crystal & space group & case & lab value & method & result \\
\hline
BaSnO3 & C2/m & on the lattice of BaBiO3 & unstrained BaSnO3 (perovskite, Pm-3m): band gap = 3.1 eV & vdW-DF2 & computed band gap E$_{g}$ 0.15 eV \\
Y3VAu5 & R-3 & - & - & DFT (PBE) & net spin moment 0.29 μB per atom \\
MgCdPI & P3m1 & +1% biaxial strain in the (0001) plane & - & PBE+D3(BJ) & strain energy per atom 1.864 meV per atom; avg. in-plane stress (+ = tension) 0.959 GPa \\
NbTiSi$_{2}$ & Pmmm & - & - & DFT (PBE) & lowest optical phonon frequency at Γ (imaginary shown as negative) -69.87 cm⁻¹ \\
BiNiO3 & R3c & - & - & DFT (PBE) & average DOS within approximately ±0.2 eV of the Fermi level 0.470 states/eV per atom \\
calcium zirconate & P4mm & - & CaZrO3 (Pm-3m): volume = 12.99 Å³/atom (diffraction) & DFT (PBE) & cell volume per atom 14.5 A^3/atom \\
ordered Sn$_{0.5}$Ge$_{0.5}$ & I$\bar{4}$m2 & +0.5% biaxial strain in the (110) plane & - & GFN1-xTB (tight binding) & strain energy per atom 0.632 meV per atom; avg. in-plane stress (+ = tension) 0.919 GPa \\
LiBr & P63/mmc & - & LiBr (Fm-3m): bulk modulus = 23.8 GPa & r2SCAN meta-GGA & bulk modulus K 28 GPa \\
In4AsN3 & P-43m & - & - & DFT-LDA & cell volume per atom 18.1 A^3/atom \\
ordered Mg$_{0.25}$Hg$_{0.75}$S & Pm & - & - & r2SCAN meta-GGA & theoretical density 6.208 g/cc; mean nearest-neighbour (NN) spacing 2.510 Å; unit cell dimension a 6.768 Å; unit-cell parameter b 4.162 Å; c lattice constant 7.164 Å; lattice angle β of the conventional cell 90.04 ° \\
Cs$_{2}$TlNiF$_{6}$ & Fm$\bar{3}$m & at 10 GPa & - & PET-OMat-S (machine-learned potential) & cell volume per atom 15.9 A^3/atom \\
SnSiO4 & Cmmm & - & - & DFT (PBEsol) & cell volume per atom 9.9 A^3/atom \\